DFT results

According to PBE, Cs2AgAuI3Cl3 (space group #38) (ordered, space group Amm2, 67% unlike pairs) has a ρ of 4.494 g/cm³, an average nearest-neighbor distance of 2.784 Å, a cell parameter a of 11.66 Å, a unit-cell parameter b of 12.06 Å and a unit cell dimension c of 11.11 Å.

According to PBE, WC-type MoP has a mean atomic volume of 15 Å3/atom. As measured, MoP (P-6m2) has a volume of 14.35 Å³/atom (diffraction).

According to mBJ, H2CdGeO4 (space group Pm) has an effective mass of electrons of 0.37 m0.

According to rev-vdW-DF2, Ge2Ga2Te5 (space group P-3m1) (+1.2% biaxial strain in the (0001) plane) (remark: doubtful) has a density of states within about 0.2 eV of the Fermi energy of 0.381 states/eV per atom and a ΔE vs. the undeformed cell of 1.733 meV/atom.

At the PBE0 level, NiAs-type MnSe shows a calculated E_g (direct) of 3.158 eV and a highest spin moment of any atom of 4.404 μ_B. When MnSe (F-43m) is measured, the band gap is 3.4 eV (film).

At the PBEsol level, CoPdNi2Si2Ge2 (space group #6) shows a Co-site bond length averaged over the 10 nearest neighbours of 2.518 Å.

At the PBEsol level, Ti2TaVS8 (space group #35) ((100) plane strained biaxially by +1%) shows a longest V–neighbour distance in the first coordination sphere of 2.459 Å and a strain along the (100) plane normal of -0.311 %.

At the GFN1-xTB (tight binding) level, Ti2O3 (space group #167) shows a minimum optical phonon frequency ω_min at the Γ point (imaginary modes negative) of 150.6 cm-1.